Simulation summary

Crystal & Space group & Case & Theory & Volume [Å³ per atom] & experimental value \\
\hline
2H-tin disulfide & - & -0.8% [11$\bar{2}$0] uniaxial strain & rev-vdW-DF2 & 23 & - \\
PtSe$_2$I$_6$ & P$\bar{1}$ & - & optB86b-vdW & 35 & - \\
B19 VPt & - & +1.6% [010] uniaxial strain & HSE06 & 14 & unstrained VPt (P4/mmm): volume 14.08 Å³/atom (diffraction) \\
NdTeSe$_2$O & P4/nmm & - & N12 & 23 & - \\
ZrVSn & I4/mmm & - & PET-OMat-S (machine-learned potential) & 20 & - \\
Pt4Ge4Te3S & R3 & - & PET-MAD-S 1.6 (machine-learned potential) & 20 & - \\
NbWSiC$_3$ & P3m1 & - & PET-MAD-S 1.6 (machine-learned potential) & 12 & - \\
AgCu$_2$AsTe$_4$ & I$\bar{4}$2m & +1.6% equibiaxial strain in (001) & PET-OMAD-S (machine-learned potential) & 28 & - \\
lanthanum dibromide & R3m & +1.2% equibiaxial strain in (0001) & r2SCAN+D4 & 35 & unstrained LaBr2 (P63/mmc): volume 33.71 Å³/atom (diffraction) \\
Rh$_4$TiAl$_5$ & P4/mmm & - & r2SCAN & 14 & - \\
ScAuAg & I4mm & - & r2SCAN & 18 & - \\
LaCd & R$\bar{3}$m & - & PET-MAD-S 1.6 (machine-learned potential) & 30 & LaCd (Pm-3m): volume 29.89 Å³/atom (diffraction) \\
ordered Hg$_{0.5}$Zn$_{0.5}$Se$_{0.5}$Te$_{0.5}$ & Cc & - & HSE06 & 29 & - \\
Mo$_3$Nb$_3$Pt$_2$ & R32 & - & TM & 16 & - \\
Bi2Se3 & C2/m & - & rVV10 & 30 & Bi2Se3 (R-3m): volume 28.38 Å³/atom (diffraction) \\
VPd$_2$Au & P4/mmm & - & BLYP & 16 & - \\